## Sr2SnS3F2 (Pnma)
r2SCAN results
atomisation energy per atom: 4.59 eV/atom

## Pb3 Sc5 (P6$_{3}$/mcm, No. 193)
RPBE results
average volume per atom: 25.4 A^3/atom
measured: volume 23.90 Å³/atom (diffraction)

## spinel ZnFe2O4 (Fd-3m), on the r2SCAN+U structure
B3LYP results
computed band-gap energy: 2.75 eV
measured: band gap 1.9 eV (spinel)

## claudetite (As2O3) (P21/c)
r2SCAN results
average volume per atom: 16.3 A^3/atom
measured: volume 15.74 Å³/atom (diffraction)